Calculated properties

DFT (PBE) predicts that ordered Ta0.25Nb0.75P (space group Pmmm) has a cell volume per atom of 16.3 Å^3/atom. HSE06@PBE gives SnGe5Se2Te4 (space group Cm) (+2% strain applied along the [001] axis) a calculated minimum vertical band gap of 0.929 eV. DFT (PBE) gives Y2Ni12P7 (space group P-6) a calculated E_CBM − E_VBM over the mesh k-points only (may exceed the true E_g, taken as 0 if below 0.1 eV) of 0.00 eV. DFT (PBE) predicts that CuMnO2 (space group P4/mmm) has an a-axis length of 2.907 Å, a c-axis lattice parameter of 4.984 Å, a density of 5.934 g/cm^3, an average nearest-neighbor distance ⟨d_NN⟩ of 2.055 Å, a shortest Cu–X distance (X in the first shell) of 2.055 Å and a maximum distance from Cu to its first-shell neighbors of 2.055 Å. In the lab, CuMnO2 (crednerite, C2/m) shows a density of 5.49 g/cm³ (calculated from cell). rVV10 gives ordered Ga0.75Al0.25N (space group R-3m) (+1.5% equibiaxial strain in (0001)) a calculated minimum vertical band gap of 1.019 eV. As measured, Ga0.75Al0.25N (alloy, P63mc) has a band gap of 3.95 eV (film, 106 nm, 300 K, spectroscopic ellipsometry). HSE06 hybrid DFT gives greenockite (CdS) (-0.75% equibiaxial strain in (0001)) a calculated energy band gap of 2.14 eV. When unstrained CdS (P63mc) is measured, the band gap is 2.4 eV (bulk). DFT (PBE) gives WMoO6 (space group Cmm2) a maximum distance from Mo to its first-shell neighbors of 1.796 Å. PBE+D3(BJ) gives SnReS2Se2 (space group P3m1) an E_f of -0.16 eV/atom. DFT-LDA gives a sheet of Al2TeSe (+1% biaxial strain in its plane) a calculated energy band gap of 1.79 eV. DFT (PBEsol) gives ThCo2H2 (space group P6/mmm) a D(E) averaged from about 0.2 eV below to about 0.2 eV above E_F of 0.667 states/eV per atom. DFT (PBEsol) gives AlGaP2 (space group P-4m2) (-3% biaxial strain in the (001) plane) a directionally averaged hole effective mass (harmonic mean) of 0.287 mₑ, a strain energy of 16.44 meV/atom and an average in-plane stress (σ_xx + σ_yy)/2 (tensile > 0) of -4.412 GPa. RPBE gives LiInCo2O4 (space group C2/m) an E_f of -1.08 eV/atom.